Simulation summary

PBE0 gives ordered LiCl0.5I0.5 [I-42d, no. 122] (ε_biax = -1.5% in the (001) plane) a calculated smallest direct gap of 6.253 eV. r2SCAN+D3(BJ)-ATM gives CsClF2 [Pnnm, no. 58] (remark: doubtful) a m_e* of 3.41 m_e. r²SCAN predicts that AlGa2NP2 [Imm2, no. 44] (under biaxial strain of -3% in the (001) plane, other dimensions fixed) has a mean nearest-neighbor separation of 2.118 Å, a shortest N nearest-neighbour distance of 1.949 Å and a longest N bond length in the first coordination shell of 2.049 Å. HSE06 predicts that Ni6TaSb [Cmmm] (on the lattice of Ni6BiSb) (remark: doubtful: it relaxed to a cell whose proportions differ from the given one's by over 8%) has a lowest ω_opt(Γ) (< 0 if imaginary) of -34.43 cm-1. MACE-MPA-0 (machine-learned potential) gives Mn3CuN (manganese copper nitride) [P-4m2, no. 115] (remark: doubtful) a formation enthalpy of -0.17 eV per atom. r2SCAN+D3(BJ) predicts that ordered Zr0.5Ti0.5Te2 [P2/m, no. 10] (uniaxial strain ε = -1% along [001]) has a lowest ω_opt(Γ) (< 0 if imaginary) of 76.92 cm-1. Experiment gives unstrained MgSiO3 (R-3) a volume of 8.75 Å³/atom (diffraction). r²SCAN gives akimotoite (magnesium metasilicate) (uniaxial strain ε = +3% along [0001]) a mean atomic volume of 8.9 A^3/atom. optB88-vdW gives CrWTiC3 [P3m1, no. 156] an average DOS within approximately ±0.2 eV of the Fermi level of 0.459 states/eV per atom, a spin polarization near the Fermi level of 21.34 % and a maximum local spin moment of 1.895 Bohr magnetons.